r²SCAN run on orthorhombic Au3Zn [No. 71], fixed Au3Al cell finished: reflectivity at 589 nm = 74.64 %, refractive index at a wavelength of 589 nm = 1.251, k (589 nm) = 3.829, refractive index at a wavelength of 193 nm = 1.570, k (193 nm) = 1.524
r²SCAN run on orthorhombic TaAs2PO10 [No. 69], at 8 gigapascals finished: lattice parameter a = 6.530 angstrom, b-axis lattice constant = 7.002 angstrom, lattice parameter c = 11.50 angstrom, calculated density = 6.591 g/cm3, mean nearest-neighbour distance = 1.721 angstrom
DFT-LDA run on trigonal YGaI [No. 164] (remark: doubtful: it includes the strain energy of another functional's geometry) finished: E_f = -1.29 eV per atom
BEEF-vdW run on orthorhombic Nb3Co4Ge4 [No. 71] finished: E_f = -0.32 eV per atom
r²SCAN run on rhombohedral GaAl4N2P3 [No. 160] finished: E_f = -0.65 eV per atom
mTASK run on tetragonal Ti4CO2N [No. 123] finished: density of states within about 0.4 eV of the Fermi energy = 0.456 states/eV per atom
r²SCAN run on trigonal WInO4 [No. 164], -2% isotropic strain within the (10-10) plane finished: average volume per atom = 17.9 Å³ per atom
GGA-PBEsol run on orthorhombic BaAu2P4 [No. 70] finished: average volume per atom = 22.1 Å³ per atom; vs lab value: volume = 22.54 Å³/atom (293 K, diffraction)
GGA-PBEsol run on rhombohedral Y6WO12 [No. 148] finished: E_f = -3.47 eV per atom; vs lab value: formation enthalpy = -6694 kJ/mol
MACE-MPA-0+D3(BJ) (machine-learned potential) run on orthorhombic C4H10NO5Re [No. 29], at 0.5 gigapascals finished: average volume per atom = 9.6 Å³ per atom; vs lab value: C4H10NO5Re (Pca21) at ambient pressure: volume = 9.40 Å³/atom (100 K, diffraction)
r²SCAN run on monoclinic Sn6S5 [No. 12], +0.8% [001] uniaxial strain finished: average volume per atom = 25.2 Å³ per atom
PET-OMAD-S (machine-learned potential) run on trigonal AgLi2LaBi2 [No. 164] (remark: without LO-TO splitting) finished: highest Γ-point phonon frequency = 306 cm-1
r²SCAN+D3(BJ) run on triclinic C18H16N2O4 [No. 2], at 1.5 gigapascals (remark: doubtful) finished: reciprocal of the direction-averaged inverse hole effective mass = 3.921 m₀
GGA-PBEsol run on Ti8AgAuGa6 [I4/mmm] finished: E_f = -0.46 eV per atom
EV93 run on tetragonal Sr4WSnO8 [No. 123] finished: density of states within about 0.4 eV of the Fermi energy = 0.190 states/eV per atom
GGA-PBEsol run on tetragonal Ti5RuFe4 [No. 123], +2.4% [110] uniaxial strain finished: density of states within about 0.2 eV of the Fermi energy = 0.343 states/eV per atom, strain-induced change in total energy = 5.115 meV atom⁻¹, uniaxial normal stress (compression negative) = 5.638 GPa